| formula | symmetry | system | theory | remark | computed electronic band gap [eV] | observed |
|---|---|---|---|---|---|---|
| RuIrCu | - | (101) film, about 10 Å thick, with Ni for the outermost Cu | HISS | - | 0.0 | - |
| rhombohedral Hg1 S2 Zr1(11-20) | R-3m, no. 166 | 7.2 Å film | DFT-HSE06 | - | 1.3 | - |
| tetragonal Co1 Nb1 Si1(0 0 1) | P4/nmm, no. 129 | 6.2 Å film | DFT-r2SCAN | - | 0.0 | - |
| Ba1 Mg1 S2 | - | film, in (001) orientation,, about 9 Å thick (on the ordered crystal's own axes), with Pb for the outermost Ba | DFT (LDA) | - | 1.5 | - |
| tetragonal Ge3 Nb4 W1 | I4/mcm, no. 140 | - | DFT-HSE06 | - | 0.0 | - |
| tetragonal Co5 Cr2 Ir1 | I4/mmm, no. 139 | - | DFT-PBEsol | doubtful | 0.0 | - |
| tetragonal Pd4 Sb4 Ti3 | I-42m, no. 121 | - | DFT (LDA) | - | 0.5 | - |
| tetragonal Cl1 K1 Mo1 O5 P1 | P4/nmm, no. 129 | - | PBEsol+DMFT | - | 1.1 | - |
| orthorhombic ordered Mg0.5Zn0.5S(0 0 1) | Pnma, no. 62 | 13.7 Å film | r2SCAN+D3(BJ)-ATM | - | 2.9 | - |
| orthorhombic B3 W2(1 0 0) | Imm2, no. 44 | 6.1 Å film | DFT-HSE06 | - | 0.0 | - |
| tetragonal Co1 Fe6 Ni1 Pt2(1 1 0) | P4mm, no. 99 | 3.8 Å film | HSEsol | - | 0.0 | - |
| anticotunnite dilithium oxide(0 1 0) | - | 9.3 Å film | DFT-HSE06 | - | 3.8 | bulk Li2O (Fm-3m): optical gap 6.6 eV (optical absorption) |
| rhombohedral Al2 Hf1 Sc4(11-20) | R-3m, no. 166 | 9.6 Å film | HISS | - | 0.0 | - |
| orthorhombic Co2 Cu3 Pd1 Sn2 | Fmmm, no. 69 | - | HISS | - | 0.0 | - |
| hexagonal Nb2 Ni3 Si1(10-10) | P63/mmc, no. 194 | 4.2 Å film | DFT-r2SCAN | - | 0.0 | - |
| rhombohedral Bi2 O6 Pb1 Sn1 | R3, no. 146 | - | DD-RSH-CAM | - | 3.6 | - |